DFT results

* lanthanum copper oxyselenide (space group No. 129), S-on-Se substitution, 1 out of 8: AM05 (remark: doubtful: it includes the strain energy of another functional's geometry) substitution energy -0.24 eV
* Rb12IClBr10 (space group C2/m): DFT (r2SCAN) volume 35.5 Å³/atom
* La2Cu2Cd (space group No. 65), (100) slab, d_slab = 8.7 Å: DFT (PBE) surface energy 0.95 J/m2
* aluminium sulfide (space group No. 167), (0001) slab, d_slab = 5.4 Å: DFT (r2SCAN) ionization potential 6.19 eV
* Ga2Ta3 (space group No. 127), (100) slab, d_slab = 6.8 Å: optB88-vdW (remark: doubtful: it includes the strain energy of another functional's geometry) surface energy 2.74 J/m2
* β-GaSe (space group P63/mmc), sheet, 1 layer: PBEsol+D3(BJ) ionization potential 5.91 eV [measured: GaSe (phase not stated): ionisation energy 5.4 eV]
* wurtzite aluminum nitride (space group No. 186), (10-10) slab, d_slab = 8.1 Å: DFT (r2SCAN) calculated band gap 3.08 eV [measured: bulk AlN (wurtzite, P63mc): band gap 6.2 eV (298 K)]
* wurtzite ZnTe (space group P63mc), (10-10) surface, 11.1 Å film: SevenNet-0 (machine-learned potential) surface energy 0.20 J/m2 [measured: ZnTe (F-43m): surface energy 0.56 J/m² ((110) face, fracture energy, fracture experiments)]
* VPBr (space group P63mc), sheet, 1 layer: DFT (LDA) (remark: doubtful) work function 4.16 eV
* SnGeO4 (space group P21/c), (001) surface, 7.5 Å film: HSE06@PBE calculated band gap 2.14 eV
* PtPdGeSi (space group No. 11), (010) slab, d_slab = 7.2 Å: DFT (PBE) density of states within about 0.2 eV of the Fermi level 0.445 states/eV per atom
* Zn4TeSe3 (space group P-43m): DFT (PBEsol) longitudinal speed of sound in a polycrystal 4.223 km/s, transverse speed of sound in a polycrystal 2.243 km/s, elastic Debye temperature 259.6 K
* AgCd (space group R-3m): DFT (LDA) calculated band gap 0.00 eV [measured: AgCd (Pm-3m): band gap 0 eV (metallic, no gap)]
* Al7PAs6 (space group No. 8), Cd-on-Al substitution (site 1 of 4), 1 out of 14: DFT (PBE) lattice constant a 7.011 Å, lattice constant c 4.038 Å, mean distance from the doped site to its 4 nearest neighbours 2.593 Å, change in volume per atom 1.431 %
* perovskite barium zirconium sulfide (space group No. 62), (100) slab, d_slab = 14.2 Å: DFT (r2SCAN) ionization potential 6.14 eV
* WSiGe (space group Pmmn), (010) surface, 12.1 Å film: DFT (LDA) density of states within about 0.2 eV of the Fermi level 0.662 states/eV per atom
* MnFeAlGaF10 (space group No. 8): DFT (PBE) volume 13.0 Å³/atom
* W3MoO12 (space group P4), neutral W vacancy (site 2 of 3), 32-atom cell, from the pure elements: DFT (PBE) formation energy 17.82 eV
* Al3Ga5As8 (space group Cm): HSE03 calculated band gap 1.68 eV
* Ga2SeS (space group No. 186), nanosheet, layer count 2: r2SCAN+D3(BJ) electron effective mass 0.44 m_e
* Pd4Si3Ge (space group No. 146): DFT (PBE) density 8.077 g/cm³, mean distance to the nearest neighbour 2.571 Å, lattice constant a 6.877 Å, lattice constant c 8.774 Å, mean distance from Si to its 13 nearest neighbours 2.823 Å, mean distance from Ge to its 13 nearest neighbours 2.851 Å
* Ag12AlSiSb2 (space group No. 42): PET-MAD-S 1.6 (machine-learned potential) volume 18.1 Å³/atom
* cadmium chloride (space group No. 115): DFT (LDA) electron effective mass 0.31 m_e
* zinc silicon nitride (space group No. 160), (11-20) slab, d_slab = 9.2 Å: PET-MAD-S 1.6 (machine-learned potential) surface energy 1.18 J/m2
* PbCdSeTe (space group No. 160), neutral Te vacancy, +3% biaxial strain in the (0001) plane of the ordered structure, 28-atom supercell, referenced to the pure elements: DFT (LDA) formation energy 1.89 eV
* TaWN2 (space group No. 156), (11-20) slab, d_slab = 9.1 Å: SevenNet-l3i5 (machine-learned potential) surface energy 0.88 J/m2
* BaCuNiAs2 (space group No. 119), (100) slab, d_slab = 8.4 Å: DFT (PBE) mean distance to the nearest neighbour 2.548 Å, distance between the film's outermost nuclei 6.840 Å, shortest distance between two atoms 2.310 Å
* Sn2PbSi2Ge5 (space group No. 5): PBE+D3(BJ) (remark: doubtful: it includes the strain energy of another functional's geometry) energy of mixing from Sn2Si3Ge5 and Sn2Pb3Ge5 in the C2 structure 8.629 meV/atom
* InSb3Se3Te3 (space group No. 8): HSEsol calculated band gap 0.31 eV
* η-AuSn4 (space group No. 68): SevenNet-0 (machine-learned potential) volume 26.5 Å³/atom [measured: AuSn4 (Aea2): volume 24.84 Å³/atom (diffraction)]
* Fe2PtPd (space group No. 47): DFT (LDA) lowest optical phonon at the zone centre (negative if imaginary) 100.2 cm⁻¹
* Ta2Co (space group No. 140), (101) slab, d_slab = 9.7 Å: DFT (PBE) density of states within about 0.2 eV of the Fermi level 1.093 states/eV per atom